Calculations on the (0001) surface of Co3Zn2Ge2 in R-3m (19.3 Å film) with DFT-PBEsol yield an electronic DOS in a window of about ±0.2 eV centered on the Fermi energy of 0.643 states/eV per atom.
With DFT-PBEsol, we obtain for the (0001) surface of TaSn2 in P6222 (9.8 Å film) an electronic DOS in a window of about ±0.2 eV centered on the Fermi energy of 1.022 states/eV per atom.
With DFT-HSE06, we obtain for the (100) surface of Ti2NbAl5 in I4/mmm (5.9 Å film) an electronic DOS in a window of about ±0.2 eV centered on the Fermi energy of 0.451 states/eV per atom.
Calculations on tetragonal Ir2AuSi2 in No. 139 with optB88-vdW yield an electronic DOS in a window of about ±0.2 eV centered on the Fermi energy of 0.183 states/eV per atom.
With r2SCAN+D4+SOC, we obtain for MgCdTe2 in C2/m an electronic DOS in a window of about ±0.2 eV centered on the Fermi energy of 0.256 states/eV per atom.
Calculations on tetragonal YZrGe in No. 139 with DFT-r2SCAN yield an electronic DOS in a window of about ±0.2 eV centered on the Fermi energy of 1.068 states/eV per atom.
With DFT-PBEsol, we obtain for the (101) surface of Mn3B2 in P4/mbm (3.8 Å film) (remark: doubtful) an electronic DOS in a window of about ±0.2 eV centered on the Fermi energy of 0.825 states/eV per atom, a spin polarization near the Fermi level of -6.38 % and a largest atomic spin magnetic moment of 2.969 μB.
Calculations on the (10-10) face of hexagonal TiRhP in No. 189 (film 10.8 angstroms in thickness) with HSEsol yield an electronic DOS in a window of about ±0.2 eV centered on the Fermi energy of 0.462 states/eV per atom.
With DFT-r2SCAN, we obtain for the (001) face of cubic AgS2 in No. 205 (film 15.3 angstroms in thickness) an electronic DOS in a window of about ±0.2 eV centered on the Fermi energy of 0.483 states/eV per atom.
Calculations on the (100) face of tetragonal VAu3 in No. 129 (film 4.7 angstroms in thickness) with r2SCAN+SOC yield an electronic DOS in a window of about ±0.2 eV centered on the Fermi energy of 0.317 states/eV per atom.
With DFT-PBEsol, we obtain for the (11-20) face of rhombohedral Zr3N2 in No. 160 (film 9.6 angstroms in thickness) an electronic DOS in a window of about ±0.2 eV centered on the Fermi energy of 0.791 states/eV per atom.
Calculations on a (110) slab of Zr3RhN (about 9 Å thick, orientation given in the ordered crystal's axes, with tin in place of the outermost zirconium) with DFT-r2SCAN yield an electronic DOS in a window of about ±0.2 eV centered on the Fermi energy of 0.617 states/eV per atom.
With DFT-r2SCAN, we obtain for the (001) face of tetragonal Mn2Co in No. 141 (film 5.2 angstroms in thickness) (remark: not the ground state) an electronic DOS in a window of about ±0.2 eV centered on the Fermi energy of 0.559 states/eV per atom, a spin polarization near the Fermi level of -21.15 % and a largest atomic spin magnetic moment of 4.138 μB.
With optB88-vdW, we obtain for cubic IrRh3 in No. 221 an electronic DOS in a window of about ±0.2 eV centered on the Fermi energy of 1.229 states/eV per atom and a mean Fermi speed of 5.285 10⁵ m/s.
With DFT-r2SCAN, we obtain for the (100) face of tetragonal AgCu4 in No. 129 (film 10.8 angstroms in thickness) (remark: doubtful: this method may have relaxed the cell to another structure than the given one) an electronic DOS in a window of about ±0.2 eV centered on the Fermi energy of 0.276 states/eV per atom.
With DFT-PBEsol, we obtain for cubic MnPd2Sn in No. 225 an electronic DOS in a window of about ±0.2 eV centered on the Fermi energy of 0.463 states/eV per atom, a mean Fermi speed of 6.384 10⁵ m/s, a spin polarization near the Fermi level of -18.63 % and a largest atomic spin magnetic moment of 3.945 μB. In the lab, MnPd2Sn (Fm-3m) shows an ordered moment of 4.23 μB (for Mn, magnetic and neutron diffraction study).
Calculations on the (001) face of perovskite EuCrO3 (film 8.0 angstroms in thickness) with DFT-PBEsol (remark: not the ground state; doubtful: a label or description may not fit the structure that was computed) yield an electronic DOS in a window of about ±0.2 eV centered on the Fermi energy of 1.192 states/eV per atom.
Calculations on the (11-20) face of rhombohedral MgB in No. 166 (film 7.8 angstroms in thickness) with vdW-DF3-opt1 yield an electronic DOS in a window of about ±0.2 eV centered on the Fermi energy of 0.290 states/eV per atom.
Calculations on a (010) slab of FeCo2B (≈10 Å thick, Co → Ni substitution at the outermost Co sites) with HSEsol yield an electronic DOS in a window of about ±0.2 eV centered on the Fermi energy of 0.199 states/eV per atom, a spin polarization near the Fermi level of 18.73 % and a largest atomic spin magnetic moment of 3.151 μB.
Calculations on the (11-20) face of hexagonal ZrAuIn in No. 186 (film 11.4 angstroms in thickness) with r2SCAN+SOC yield an electronic DOS in a window of about ±0.2 eV centered on the Fermi energy of 0.751 states/eV per atom.
Calculations on Sr2AgAl in P21/m with TM yield an electronic DOS in a window of about ±0.2 eV centered on the Fermi energy of 0.695 states/eV per atom.
With DFT (LDA), we obtain for orthorhombic Ti3NSe in No. 63 an electronic DOS in a window of about ±0.2 eV centered on the Fermi energy of 0.685 states/eV per atom.
Calculations on the (110) face of cubic CaZnSn in No. 216 (film 4.7 angstroms in thickness) with optB88-vdW (remark: doubtful) yield an electronic DOS in a window of about ±0.2 eV centered on the Fermi energy of 0.432 states/eV per atom.
Calculations on the (100) face of orthorhombic Ca2MgPt2 in No. 71 (film 8.6 angstroms in thickness) with HSEsol (remark: doubtful) yield an electronic DOS in a window of about ±0.2 eV centered on the Fermi energy of 0.354 states/eV per atom.
Calculations on a (100) slab of CaCuP2 (about 10 Å thick, orientation given in the ordered crystal's axes, with lanthanum in place of the outermost calcium) with DFT (LDA) yield an electronic DOS in a window of about ±0.2 eV centered on the Fermi energy of 0.445 states/eV per atom and a largest atomic spin magnetic moment of 0.000 μB.
Calculations on rhombohedral CaLa2Ir in No. 166 with DFT-r2SCAN yield an electronic DOS in a window of about ±0.2 eV centered on the Fermi energy of 0.918 states/eV per atom, a mean Fermi speed of 3.305 10⁵ m/s, a G_VRH of 10.79 GPa, a polycrystalline Young's modulus (Hill) of 28.29 GPa, a c11 of 55.23 GPa and a c12 of 20.73 GPa.
With DFT-PBEsol, we obtain for the (001) face of orthorhombic CrIr3 in No. 59 (film 9.3 angstroms in thickness) an electronic DOS in a window of about ±0.2 eV centered on the Fermi energy of 1.384 states/eV per atom.
With DFT-PBEsol, we obtain for the (110) surface of MoPd8 in I4/mmm (17.4 Å film) an electronic DOS in a window of about ±0.2 eV centered on the Fermi energy of 0.910 states/eV per atom.
With DFT-PBEsol, we obtain for the (11-20) face of trigonal Pt2PdNi3 in No. 156 (film 8.0 angstroms in thickness) an electronic DOS in a window of about ±0.2 eV centered on the Fermi energy of 1.729 states/eV per atom, a spin polarization near the Fermi level of -60.19 % and a largest atomic spin magnetic moment of 0.938 μB.
Calculations on the (110) surface of PuTe in Fm-3m (4.3 Å film) with DFT (LDA) yield an electronic DOS in a window of about ±0.2 eV centered on the Fermi energy of 5.049 states/eV per atom, a spin polarization near the Fermi level of 99.93 % and a largest atomic spin magnetic moment of 5.340 μB.
Calculations on the (010) face of monoclinic CoAl2Si2 in No. 12 (film 3.7 angstroms in thickness) with HISS yield an electronic DOS in a window of about ±0.2 eV centered on the Fermi energy of 0.207 states/eV per atom.
Calculations on the (101) surface of Nb3Pd2 in I4/mmm (11.0 Å film) with DFT-PBEsol yield an electronic DOS in a window of about ±0.2 eV centered on the Fermi energy of 0.973 states/eV per atom.